DFT results

lanthanum zirconium oxide (La₂ZrO₅) [C2/c, no. 15]
functional: r2SCAN meta-GGA
volume: 15.3 Å³/atom

PrPdHg5 [P4/mmm]
functional: r2SCAN meta-GGA
remark: 4f levels left out
computed band gap: 0.00 eV

AlGeO₃ [P-31m, no. 162]
functional: a search for surface states (r2SCAN+rVV10)
computed part of the gap that surface states fill: 4.13 eV

InSbTe₃ [R3m, no. 160], (0001) slab
functional: r2SCAN meta-GGA
surface energy: 0.05 J/m2

Ba-Cu-Ga compound Ba₂Cu₂Ga [R-3m, no. 166]
functional: r2SCAN meta-GGA
volume: 30.7 Å³/atom

MgSnAsP [Cc]
functional: the study of doping limits (r2SCAN, against HSE06's band edges)
p-type doping limit above the valence-band top: 0.53 eV
n-type doping limit below the conduction-band bottom: -0.061 eV

strontium gallium antimonide (Sr₄GaSb) [Pnma, no. 62]
functional: r2SCAN+rVV10
computed band gap: 0.00 eV

In26SbN27 [F-43m]
functional: r2SCANh
density: 6.90 g/cm³
energy above competing phases: 53 meV/atom

La-Pd-In compound LaPdIn [P-62m, no. 189], (11-21) slab
functional: r2SCAN meta-GGA
surface energy: 0.96 J/m2

Sr3SnCl8 [I4/mmm]
functional: r2SCAN meta-GGA
density: 3.26 g/cm³
energy above competing phases: 17 meV/atom
cohesive energy: 3.97 eV/atom

zirconium tin telluride (ZrSnTe) [P4/nmm, no. 129]
functional: r2SCAN+rVV10
elongation of the equilibrium shape: 1
flatness of the equilibrium shape: 1.61
share of the equilibrium shape on its main form of face: 41 %
mean surface energy of the equilibrium shape: 0.81 J/m²
formation energy of a 5 nm particle: -0.660 eV per atom
sphericity of the equilibrium shape: 0.88

technetium antimonide (TcSb₂) [Pnnm, no. 58]
functional: r2SCAN meta-GGA
remark: another defect is cheaper
energy of the cheapest swap of two unlike atoms: 3.21 eV

TlSrAsO₄ [P2₁2₁2₁, no. 19]
functional: r2SCAN meta-GGA
magnetic moment: 0.00 μB/atom

Zr₃Tc₃SiP₂ [P-62m, no. 189]
functional: r2SCAN meta-GGA
volume: 15.6 Å³/atom

calcium indium selenide (CaIn₂Se₄) [R-3m, no. 166]
functional: r2SCAN+rVV10
volume: 29.1 Å³/atom

ilmenite-type LiNbO3 [R-3]
functional: G₀W₀@r2SCAN (with r2SCAN's spin-orbit coupling added)
computed least direct gap by G0W0 with spin-orbit coupling: 6.03 eV
computed excess of the least direct gap over the band gap by G0W0 with spin-orbit coupling: 0.00 eV

K4GeSe4 [P-421c]
functional: r2SCAN+rVV10
magnetic moment: 0.00 μB/atom

LuBi₃Cu₄W₈O₃₂ [P-1, no. 2], (1-10) slab
functional: r2SCAN meta-GGA
surface energy: 0.64 J/m2

TaGe [P213], (110) surface
functional: DFT (PBEsol)
work function: 4.72 eV

palladium germanide (Pd₃Ge₂) [Cmcm, no. 63], (130) slab
functional: RPBE
work function: 4.45 eV

hafnium copper silicide (HfCuSi₂) [P4/nmm, no. 129]
functional: r2SCAN meta-GGA
remark: with most of the surface rearranged
elongation of the equilibrium shape: 1.06
flatness of the equilibrium shape: 1
share of the equilibrium shape on its main form of face: 39 %
mean surface energy of the equilibrium shape: 1.75 J/m²
formation energy of a 5 nm particle: -0.268 eV per atom
sphericity of the equilibrium shape: 0.95

CrB-type HfAl, (041) slab
functional: DFT (PBEsol)
work function: 4.44 eV

TiVO3 [R3c], (11-20) surface
functional: RPBE
adsorption energy of CO by RPBE: -0.948 eV

W₂B (tungsten hemiboride) [I4/mcm, no. 140], (001) slab
functional: the study of adsorption in HSE06+D4 (starting from r2SCAN's structures)
adsorption energy of H by HSE06+D4: -1.04 eV
adsorption energy of N by HSE06+D4: -2.52 eV
adsorption energy of H less that of N by HSE06+D4: 1.48 eV

4H-metallic silver [P6₃/mmc, no. 194], (0001) slab
functional: r2SCAN meta-GGA
adsorption energy of O by r2SCAN: 1.915 eV
adsorption energy of OOH by r2SCAN: 3.85 eV
adsorption energy of O less that of OOH by r2SCAN: -1.94 eV

Ag₁₆Mg₇HgGe₈O₃₂ [I-4, no. 82]
functional: HSE06 hybrid DFT
computed band gap: 1.69 eV

Cs₂HfF₆ (caesium hexafluorohafnate) [P-3m1, no. 164], pH: 7
functional: a Pourbaix diagram (r2SCAN, with tabulated energies of ions and oxides)
driving force to decompose in water at pH 7 and 1.23 V: 0.27 eV per atom
share of its atoms other than O and H that dissolve or leave as gas at pH 7 and 1.23 V: 89 %
volume of the solids with oxygen that it turns into at pH 7 and 1.23 V, over its own: 0.2

lutetium tantalum oxide (Lu₃TaO₇) [C222₁, no. 20]
functional: HSE06 hybrid DFT
magnetic moment: 0.00 μB/atom

Nb-Ga compound Nb₅Ga₄ [P6₃/mcm, no. 193], (10-10) slab
functional: r2SCAN meta-GGA
remark: on the Nb side of (10−10), next to Nb
barrier to splitting adsorbed CH4 in r2SCAN: 0.43 eV
barrier to splitting gaseous CH4 in r2SCAN: 0.076 eV
energy of CH4's fragments side by side in r2SCAN: -1.64 eV
transition-state energy for splitting CH4 in r2SCAN: 0.08 eV

Ti-Re-Rh compound Ti₃ReRh₂ [P4/mmm, no. 123]
functional: r2SCAN meta-GGA
formation energy: -0.76 eV/atom

Ba-La-Ru compound BaLa₂Ru [R-3m, no. 166]
functional: r2SCAN meta-GGA
formation energy: -0.15 eV/atom

strontium zinc oxide (SrZn₂O₃) [Cmc2₁, no. 36]
functional: HSE06 hybrid DFT
computed least direct gap: 3.33 eV